Relaxed structures from a DFT study of Ce on Sr's site in SrBi2Ta2O9 (Cmc21)

They can include metastable forms and reference structures, such as a clean host or a free molecule. Learned potentials proposed many of the starting structures, and made any amorphous part.

A periodic cell (Bi16CeO72Sr7Ta16, charge +1, net moment 1 μB), relaxed in DD-RSH-CAM:
112
Lattice="0 0 -11.1166 0 11.1055 -5.5583 12.5713 -2.7764 0" pbc="T T T"
O 10.511 8.4 -15.549
O 1.663 8.371 -15.449
O 6.232 8.51 -15.123
O 8.689 4.545 -14.163
O 3.887 7.325 -14.159
O 0.002 6.708 -14.11
Ta 10.513 4.177 -14.03
Ta 2.063 6.954 -14.029
Sr 0.001 9.719 -14.003
Bi 5.037 3.956 -13.422
Bi 7.541 6.74 -13.414
Bi 5.034 9.514 -13.425
O 10.507 2.712 -12.742
O 2.07 5.487 -12.744
O 10.894 5.505 -12.661
O 1.681 8.28 -12.66
O 10.536 8.275 -12.749
O 1.627 2.695 -12.626
O 6.235 2.596 -12.342
O 6.35 5.368 -12.338
O 6.223 8.145 -12.343
O 8.694 0.992 -11.377
O 3.881 3.767 -11.374
O 8.682 6.579 -11.378
O 3.894 9.348 -11.378
Ta 10.509 1.394 -11.252
Ta 2.067 4.17 -11.251
O 0.002 4.395 -11.338
O 0.003 9.934 -11.321
Ce 0.001 1.361 -11.217
Sr 0.002 6.934 -11.228
Ta 10.508 6.921 -11.244
Ta 2.067 9.697 -11.244
Bi 7.544 -1.186 -10.647
Bi 5.03 1.592 -10.649
Bi 7.533 4.364 -10.642
Bi 5.032 7.151 -10.64
O 2.064 0.072 -9.994
O 10.513 8.376 -9.955
O 10.948 0.004 -9.92
O 1.626 2.781 -9.921
O 10.512 2.802 -9.938
O 2.063 5.58 -9.941
O 10.883 5.58 -9.887
O 1.691 8.358 -9.887
O 6.352 0.187 -9.57
O 6.222 2.965 -9.571
O 6.348 5.745 -9.569
O 6.227 8.519 -9.566
O 8.693 -0.999 -8.598
O 0.004 1.126 -8.648
O 3.882 1.776 -8.603
O 8.683 4.535 -8.576
O 0.003 6.723 -8.556
O 3.89 7.316 -8.581
Ta 10.507 -1.378 -8.461
Ta 2.067 1.398 -8.461
Sr 0.002 4.196 -8.458
Ta 10.506 4.177 -8.458
Ta 2.066 6.954 -8.457
Sr 0.002 9.722 -8.463
Bi 7.538 1.19 -7.868
Bi 5.023 3.963 -7.857
Bi 7.528 6.735 -7.872
Bi 5.044 9.517 -7.872
O 2.043 -0.056 -7.193
O 10.526 2.728 -7.168
O 2.053 5.503 -7.171
O 10.5 8.279 -7.173
O 10.923 -0.047 -7.117
O 1.653 2.728 -7.117
O 10.911 5.524 -7.095
O 1.663 8.298 -7.095
O 6.356 -0.19 -6.79
O 6.211 2.578 -6.792
O 6.342 5.365 -6.791
O 6.228 8.144 -6.794
O 8.693 0.992 -5.822
O 3.881 3.766 -5.825
O 0.004 4.385 -5.766
O 8.667 6.559 -5.793
O 3.907 9.34 -5.799
O 0.002 10.065 -5.767
Sr 0.002 1.36 -5.66
Ta 10.516 1.373 -5.685
Ta 2.057 4.151 -5.683
Sr 0.001 6.907 -5.678
Ta 10.482 6.918 -5.69
Ta 2.093 9.695 -5.689
Bi 7.542 -1.175 -5.096
Bi 5.03 1.596 -5.089
Bi 7.541 4.368 -5.077
Bi 5.039 7.139 -5.078
O 2.062 0.048 -4.399
O 10.515 2.813 -4.394
O 2.063 5.591 -4.396
O 10.907 0.028 -4.32
O 1.67 2.804 -4.318
O 10.913 5.594 -4.333
O 6.351 0.188 -4.014
O 6.223 2.96 -4.011
O 6.343 5.73 -4.003
O 8.688 -0.986 -3.018
O 0.001 1.131 -2.953
O 3.89 1.783 -3.013
Ta 10.502 -1.386 -2.916
Ta 2.073 1.391 -2.915
Sr 0.002 4.18 -2.901
Bi 7.547 1.181 -2.309
O 2.071 -0.053 -1.618
O 10.949 -0.081 -1.509
O 6.353 -0.186 -1.235

A periodic cell (Bi16CeO72Sr7Ta16), relaxed in DD-RSH-CAM:
112
Lattice="0 0 -11.1166 0 11.1055 -5.5583 12.5713 -2.7764 0" pbc="T T T"
O 1.649 8.363 -15.457
O 10.513 8.378 -15.499
O 6.226 8.525 -15.121
O 8.684 4.568 -14.163
O 3.887 7.346 -14.16
O 0 6.718 -14.092
Ta 10.515 4.185 -14.04
Ta 2.057 6.96 -14.039
Sr 0.001 9.72 -14.017
Bi 5.03 3.96 -13.412
Bi 7.543 6.74 -13.405
Bi 5.028 9.514 -13.416
O 10.504 2.758 -12.702
O 2.066 5.542 -12.695
O 10.894 5.538 -12.667
O 1.676 8.316 -12.669
O 10.539 8.324 -12.7
O 1.581 2.724 -12.627
O 6.233 2.601 -12.34
O 6.351 5.37 -12.336
O 6.218 8.146 -12.343
O 8.706 0.973 -11.383
O 3.865 3.747 -11.382
O 8.676 6.585 -11.373
O 3.896 9.357 -11.374
Ta 10.525 1.395 -11.261
Ta 2.047 4.169 -11.262
O -0.001 4.422 -11.321
Ta 10.512 6.93 -11.254
Ta 2.061 9.707 -11.257
O -0.001 9.943 -11.306
Ce 0.006 1.371 -11.234
Sr 0.001 6.948 -11.247
Bi 7.549 -1.175 -10.642
Bi 5.029 1.601 -10.647
Bi 7.542 4.384 -10.63
Bi 5.025 7.169 -10.631
O 2.055 0.04 -9.936
O 10.982 -0.003 -9.926
O 1.59 2.778 -9.92
O 10.509 2.789 -9.903
O 2.062 5.567 -9.903
O 10.882 5.577 -9.889
O 1.688 8.356 -9.89
O 10.525 8.364 -9.915
O 6.36 0.201 -9.57
O 6.217 2.98 -9.573
O 6.347 5.759 -9.567
O 6.222 8.535 -9.565
O -0.001 1.124 -8.664
O 8.699 -0.97 -8.615
O 3.874 1.8 -8.619
O 8.678 4.556 -8.573
O 3.892 7.336 -8.578
Ta 10.517 -1.372 -8.476
Ta 2.055 1.405 -8.48
Sr 0.002 4.213 -8.462
Ta 10.509 4.182 -8.469
O 0 6.73 -8.544
Ta 2.061 6.958 -8.47
Sr 0 9.72 -8.486
Bi 7.547 1.189 -7.857
Bi 5.017 3.965 -7.853
Bi 7.533 6.738 -7.863
Bi 5.036 9.519 -7.865
O 2.03 0.001 -7.134
O 10.936 -0.022 -7.12
O 1.637 2.756 -7.12
O 10.522 2.76 -7.133
O 2.052 5.544 -7.127
O 10.919 5.545 -7.096
O 1.649 8.327 -7.102
O 10.507 8.323 -7.125
O 6.365 -0.192 -6.79
O 6.203 2.578 -6.793
O 6.344 5.368 -6.79
O 6.221 8.149 -6.792
O 8.691 0.988 -5.817
O 3.882 3.763 -5.821
O 8.664 6.571 -5.796
O 12.57 7.338 -5.755
O 3.906 9.352 -5.799
Sr 0.003 1.363 -5.677
Ta 10.522 1.373 -5.694
Ta 2.05 4.149 -5.695
O 0.002 4.401 -5.748
Sr 0 6.908 -5.695
Ta 10.49 6.93 -5.701
Ta 2.082 9.705 -5.699
Bi 7.549 -1.158 -5.083
Bi 5.024 1.613 -5.078
Bi 7.546 4.386 -5.069
Bi 5.027 7.156 -5.071
O 2.048 0.028 -4.351
O 10.515 2.796 -4.359
O 2.058 5.567 -4.353
O 10.917 0.019 -4.323
O 1.66 2.795 -4.321
O 10.922 5.589 -4.34
O 6.356 0.204 -4.011
O 6.218 2.976 -4.009
O 6.344 5.747 -4.004
O 8.692 -0.965 -3.003
O 3.886 1.802 -3
Ta 10.513 -1.38 -2.918
O 0.001 1.126 -2.898
Ta 2.063 1.396 -2.918
Sr 0.002 4.198 -2.923
Bi 7.554 1.185 -2.301
O 2.062 0.001 -1.558
O 10.994 -0.056 -1.503
O 6.355 -0.179 -1.235

A periodic cell (Bi16CeO72Sr7Ta16, net moment 2 μB), relaxed in DD-RSH-CAM with forces of up to 0.13 eV/Å left:
112
Lattice="0 0 -11.1166 0 11.1055 -5.5583 12.5713 -2.7764 0" pbc="T T T"
O 1.659 8.366 -15.459
O 10.527 8.375 -15.501
O 6.232 8.519 -15.124
O 8.679 4.554 -14.159
O 3.884 7.336 -14.16
Ta 10.515 4.184 -14.05
O 0.008 6.721 -14.095
Ta 2.056 6.961 -14.044
Sr 12.553 6.956 -14.027
Bi 5.036 3.969 -13.414
Bi 7.555 6.742 -13.399
Bi 5.036 9.518 -13.419
O 10.515 2.756 -12.702
O 2.065 5.523 -12.713
O 10.896 5.533 -12.669
O 1.676 8.308 -12.671
O 10.531 8.322 -12.704
O 1.619 2.73 -12.644
O 6.228 2.6 -12.343
O 6.354 5.373 -12.338
O 6.222 8.147 -12.345
O 8.686 0.997 -11.375
O 3.878 3.774 -11.375
O 8.672 6.582 -11.371
O 3.89 9.35 -11.377
Ce 12.551 -1.411 -11.254
Ta 10.512 1.394 -11.268
Ta 2.059 4.169 -11.262
Sr 12.551 4.161 -11.255
O 0.007 4.401 -11.316
Ta 10.512 6.923 -11.264
Ta 2.058 9.7 -11.259
O 0.008 9.948 -11.309
Bi 7.554 -1.176 -10.634
Bi 5.037 1.598 -10.642
Bi 7.548 4.374 -10.628
Bi 5.03 7.154 -10.632
O 2.053 0.051 -9.952
O 10.954 -0.003 -9.927
O 1.621 2.772 -9.93
O 10.514 2.784 -9.909
O 2.066 5.566 -9.914
O 10.888 5.576 -9.893
O 1.681 8.35 -9.898
O 10.521 8.355 -9.914
O 6.355 0.195 -9.569
O 6.222 2.974 -9.569
O 6.347 5.748 -9.565
O 6.227 8.524 -9.568
O 8.683 -0.981 -8.598
O 0.006 1.149 -8.61
O 3.883 1.787 -8.601
O 8.675 4.55 -8.576
O 3.885 7.33 -8.585
Ta 10.508 -1.372 -8.476
Ta 2.063 1.405 -8.473
Sr 12.554 1.423 -8.478
Ta 10.509 4.184 -8.479
O 0.008 6.728 -8.541
Ta 2.057 6.961 -8.473
Sr 12.552 6.958 -8.488
Bi 7.553 1.193 -7.856
Bi 7.54 6.737 -7.861
Bi 5.049 9.524 -7.866
Bi 5.029 3.971 -7.85
O 2.049 -0.018 -7.157
O 10.919 -0.018 -7.126
O 1.658 2.758 -7.128
O 10.526 2.77 -7.13
O 2.056 5.54 -7.139
O 10.913 5.554 -7.106
O 1.661 8.33 -7.109
O 10.525 8.336 -7.123
O 6.359 -0.185 -6.792
O 6.214 2.586 -6.789
O 6.347 5.373 -6.785
O 6.227 8.149 -6.793
O 8.682 0.998 -5.815
O 3.88 3.776 -5.818
O 0.009 4.394 -5.755
O 8.661 6.572 -5.796
O 3.902 9.356 -5.803
O 0.006 10.068 -5.754
Sr 12.552 -1.402 -5.69
Ta 10.517 1.38 -5.707
Sr 12.55 4.142 -5.7
Ta 2.05 4.157 -5.699
Ta 10.488 6.925 -5.708
Ta 2.083 9.703 -5.702
Bi 7.554 -1.167 -5.084
Bi 5.034 1.6 -5.08
Bi 7.554 4.373 -5.064
Bi 5.045 7.142 -5.073
O 2.061 0.031 -4.365
O 10.523 2.798 -4.364
O 2.059 5.581 -4.371
O 10.907 0.023 -4.326
O 1.665 2.798 -4.328
O 10.911 5.592 -4.34
O 6.354 0.193 -4.012
O 6.222 2.969 -4.009
O 6.347 5.738 -4.003
O 8.678 -0.979 -3.014
O 3.887 1.792 -3.016
Ta 10.504 -1.374 -2.938
O 0.007 1.151 -2.932
Ta 2.065 1.402 -2.931
Sr 12.553 1.415 -2.924
Bi 7.556 1.188 -2.298
O 2.053 -0.001 -1.574
O 10.962 -0.047 -1.524
O 6.356 -0.177 -1.234
